Simulation summary

According to r2SCAN+rVV10, cubic Tl3NbSe4 [I-43m, cubic] has a bulk modulus of 26 GPa. According to r2SCAN+rVV10, trigonal HgSbP [P3m1, trigonal] has a bulk modulus of 38 GPa. At the DFT-PBEsol level, tetragonal LiNiRhSb [P4/nmm, tetragonal] shows a bulk modulus of 148 GPa. According to DFT (r2SCAN), tetragonal Pb2ZrTiO6 [P4mm, tetragonal] has a bulk modulus of 108 GPa. Experiment gives PbZr0.5Ti0.5O3 (alloy) a bulk modulus of 76 GPa (ceramic, sample possibly porous). According to DFT (r2SCAN), orthorhombic TiPd5Hg2 [Immm, orthorhombic] has a bulk modulus of 158 GPa. At the r2SCAN+rVV10 level, orthorhombic HfSn2S4 [Pnma, orthorhombic] shows a bulk modulus of 36 GPa. According to r2SCAN+U, GaRhMo3O8 [Cc] has a bulk modulus of 128 GPa. According to DFT (r2SCAN), chalcopyrite CuInS2 [I-42d] has a bulk modulus of 74 GPa. As measured, it has a bulk modulus of 75 GPa. According to DFT (r2SCAN), trigonal CaHf4TiCo4PtSb6 [P3m1, trigonal] has a bulk modulus of 116 GPa. According to DFT (r2SCAN), Zr3GeB4 [P-6m2] has a bulk modulus of 192 GPa. According to DFT (r2SCAN), monoclinic K4PdAu5 [C2/m, monoclinic] has a bulk modulus of 40 GPa. According to r2SCAN+U, epsilon-Fe2O3 has a bulk modulus of 185 GPa. Measurements on Fe2O3 (epsilon, orthorhombic, Pna21) find a bulk modulus of 173 GPa (nanostructure, synchrotron powder XRD in diamond anvil cell). According to DFT (r2SCAN), cubic Ba6Sn2NH [Fm-3m, cubic] has a bulk modulus of 29 GPa. At the r2SCAN+rVV10 level, rhombohedral Ge4Te3Se [R-3m, rhombohedral] shows a bulk modulus of 28 GPa. According to r2SCAN+rVV10, trigonal BiSbPo [P3m1, trigonal] has a bulk modulus of 38 GPa. At the DFT (r2SCAN) level, cubic SnGe [F-43m, cubic] shows a bulk modulus of 55 GPa.